At the MS0 level, monoclinic Ge5P6SnSr3 (Cm) (remark: doubtful: it includes the strain energy of another functional's geometry) shows a formation energy from the elements of -0.41 eV per atom. According to PBEsol+DMFT, LiZrPd2 (P63/mmc) has a largest long-lived d-shell local moment in the paramagnetic state of 0.000 μB, a maximum instantaneous local moment of a d shell of 0.710 μB and a quasiparticle mass enhancement of 1.004. According to HSE06 hybrid DFT, Ba2SeH2 (I4/mmm) (+1.6% uniaxial strain along [100], other dimensions held) has an average nearest-neighbor distance of 2.812 Å, a d_min(Ba–first shell) of 2.636 Å and a longest Ba–neighbour distance in the first coordination sphere of 2.650 Å. At the DFT (PBEsol) level, Ni6Al (R-3) shows a formation energy from the elements of -0.09 eV per atom. According to MACE-MPA-0 (machine-learned potential), tetragonal AlCd2Cu5 (I4/mmm) (remark: without LO-TO splitting) has a maximum zone-center phonon frequency (no LO-TO splitting) of 285 cm^-1. At the PBEsol+DMFT level, MnVB6 (Cm) shows a largest long-lived d-shell local moment in the paramagnetic state of 0.600 μB, a maximum instantaneous local moment of a d shell of 1.937 μB and a quasiparticle mass enhancement of 1.656. According to PET-OMat-S (machine-learned potential), cubic Au7Nb (Fm-3m) has a volume of 18.0 Å³/atom. According to r2SCAN meta-GGA, monoclinic AsGaInP (Cm) (uniaxial [001] strain of +1%) has a volume of 24.4 Å³/atom. At the DFT (PBEsol) level, monoclinic Hg6PbSe6SnTe2 (Pm) shows a ⟨d⟩ from the Hg site to its 6 NNs of 2.900 Å. According to r2SCAN meta-GGA, tetragonal PbSe5Sr4 (I4/mmm) has a hole effective mass mh* harmonically averaged over directions of 0.246 mₑ. According to DFT (PBEsol), orthorhombic Ta7W (Cmmm) has a DOS within ~0.2 eV of EF of 1.159 states/eV per atom. At the mBEEF level, cubic Ag2GdIn (Pm-3m) (remark: doubtful: it includes the strain energy of another functional's geometry) shows a ΔE vs. Fm-3m order of 152.4 meV atom⁻¹. At the HLE16 level, tetragonal F4O2TeTl2 (I4/m) shows a hole effective mass mh* harmonically averaged over directions of 1.651 mₑ. At the HSE06 hybrid DFT level, tetragonal Ag2MgSe4Zr (I-4) shows a formation energy from the elements of -0.92 eV per atom. At the PBEsol+DMFT level, tetragonal Ag2Au5Mn (I4/mmm) shows a largest long-lived d-shell local moment in the paramagnetic state of 3.906 μB and a maximum instantaneous local moment of a d shell of 3.985 μB. According to optB88-vdW, rhombohedral GaInMgO4 (R3m) ((0001)-plane biaxial strain: +0.8%) has a calculated energy gap of 1.78 eV. According to r2SCAN meta-GGA, tetragonal ordered Cs0.5Na0.5Br (P4/nmm) (with the lattice vectors of CsAgBr2) has an average electron effective mass of 0.36 mₑ. According to r2SCAN+D3(BJ), hexagonal ordered TiSe1.5Te0.5 (P-6m2) has a cell parameter a of 3.541 Å, a length of lattice vector c of 25.77 Å, a ρ_calc of 5.462 g/cm^3, an average nearest-neighbor distance of 2.623 Å, a d_min(Te–first shell) of 2.742 Å and a longest Te–neighbour distance in the first coordination sphere of 2.742 Å. According to r2SCAN meta-GGA, tetragonal CoIrZn2 (P4/mmm) has a ρ_calc of 12.23 g/cm^3, an average nearest-neighbor distance of 2.551 Å, a cell parameter a of 2.902 Å, a length of lattice vector c of 6.157 Å and a ⟨d⟩ from the Zn site to its 14 NNs of 2.735 Å. According to PBEsol+DMFT, monoclinic O6Pb2TiW (C2/m) has a largest long-lived d-shell local moment in the paramagnetic state of 0.125 μB, a maximum instantaneous local moment of a d shell of 1.308 μB and a quasiparticle mass enhancement of 1.074. According to EAM (force field), tetragonal NiPdZr4 (I422) (remark: without LO-TO splitting) has a maximum zone-center phonon frequency (no LO-TO splitting) of 253 cm^-1. According to r2SCAN meta-GGA, tetragonal Al2MnV (P4/mmm) ((001)-plane biaxial strain: +1.5%) (remark: doubtful) has a volume of 14.2 Å³/atom. According to PBEsol+D3(BJ), CH4N2O (P21212) (at 2 GPa) has a frequency of the lowest Γ-point optical mode (negative values denote imaginary frequencies) of 102.1 cm^-1. At the SevenNet-0 (machine-learned potential) level, trigonal Mn4TiW (P-3m1) shows a formation energy from the elements of -0.28 eV per atom. At the r2SCAN meta-GGA level, orthorhombic AsP3Pd2Sr (Imm2) ((010)-plane biaxial strain: -1.6%) shows a calculated energy gap of 0.00 eV. At the HSE06+D3(BJ) level, orthorhombic C2N2S2Se (Pnma) shows a calculated lowest direct bandgap of 3.510 eV. At the HSE06 hybrid DFT level, hexagonal Hg3Ta (P-6m2) (with the lattice vectors of TaAu3) shows a C13 of 164.7 GPa, a C33 of 322.6 GPa, a C44 of 68.98 GPa, a polycrystalline Poisson's ratio ν (Hill average) of 0.364, a polycrystalline longitudinal elastic wave velocity vl of 4.086 km s⁻¹ and a speed of sound (shear waves, polycrystal) of 1.890 km s⁻¹. According to DFT-LDA, orthorhombic N3OTaY2 (Immm) (remark: doubtful: the gap is so narrow that the bands may be crossed or inverted) has a calculated energy gap of 0.11 eV. At the DFT (PBEsol) level, orthorhombic Bi2SbTi3 (Cmcm) (remark: without LO-TO splitting) shows a maximum zone-center phonon frequency (no LO-TO splitting) of 261 cm^-1. According to DFT (PBEsol), tetragonal Si2WZn (I-4m2) has a formation energy from the elements of 0.19 eV per atom. At the HLE16 level, Ca3Ti2O7 (Cmc21) shows a calculated lowest direct bandgap of 2.373 eV. Measurements on it find a band gap of 3.94 eV (single crystal, 300 K, optical absorption). According to LAK, tetragonal BaSbY (I4/mmm) has a DOS within ~0.2 eV of EF of 1.284 states/eV per atom.